Simulation summary

rock-salt rubidium iodide by RPBE → zone-center transverse-optic mode frequency ωTO 52.1 cm^-1 [experiment: zone-centre TO phonon = 75.4 cm⁻¹]
Cs2MgSn3Se8 in P212121 by DFT-r2SCAN → cell volume per atom 35 Å^3/atom [experiment: volume = 33.29 Å³/atom (293 K, diffraction)]
gadolinium monosilicide (GdSi) in Pnma by DFT-r2SCAN → spin moment per Gd atom 7.23 μ_B
lithium tungstate (Li2WO4) in R-3 by optB88-vdW → unit-cell edge length a 14.391 angstrom, cell length c 9.611 angstrom [experiment: a = 14.376, c = 9.616 Å (powder X-ray diffraction)]
Nb3Ir in Pm-3n by RPBE → formation energy -0.4 eV per atom
eta-carbide-type Ti4Ni2O by vdW-DF2 → formation energy -1.1 eV per atom
cesium triborate (CsB3O5) in P2_12_12_1 by revTPSS → unit-cell edge length a 5.972 angstrom, lattice parameter b 8.485 angstrom, cell length c 10.036 angstrom [experiment: a = 6.213, b = 8.521, c = 9.17 Å (diffraction, on the paper's own axes)]
SrAuSi3 in I4mm by SCAN → cell volume per atom 19 Å^3/atom
Ni2TaAl in Fm-3m by HSE06+D3 → formation energy -0.5 eV per atom
columbite magnesium niobate by RPBE → unit-cell edge length a 14.460 angstrom, lattice parameter b 5.867 angstrom, cell length c 5.106 angstrom [experiment: a = 14.188, b = 5.7, c = 5.033 Å (diffraction, on the paper's own axes)]
spinel ZnGa2O4 in Fd-3m by DFT-PBE (remark: without LO-TO splitting) → highest optical phonon frequency at Γ 660 cm^-1 [experiment: highest zone-centre phonon = 714 cm⁻¹ (Raman)]
cesium thiocyanate (CsSCN) in Pnma by MS2 → formation energy -0.5 eV per atom [experiment: formation enthalpy = -50 kcal/mol, or -0.542 eV/atom (298 K, thiocyanate)]
D03 triiron silicide by rev-vdW-DF2 → longitudinal acoustic velocity (vL) 6.94 km s⁻¹, shear-wave speed 3.69 km s⁻¹, Debye temperature 546 K [experiment: Debye temperature = 501 K (from elastic constants at 0 K)]
osmium sesquisilicide (Os2Si3) in Pbcn by DFT (LDA) → cell volume per atom 14 Å^3/atom [experiment: volume = 13.74 Å³/atom (diffraction)]
FeOCl in Pmmn by r²SCANh → effective isotropic shear modulus μ 21.0 GPa, Young's modulus of a randomly oriented polycrystal 51.7 GPa, Poisson's ratio (polycrystalline average) 0.231, elastic modulus C11 154 GPa, elastic modulus C12 53.4 GPa, elastic modulus C13 6.4 GPa
zircon-type gadolinium vanadate by HSE06+D3 → cell volume per atom 13 Å^3/atom [experiment: volume = 13.63 Å³/atom (diffraction)]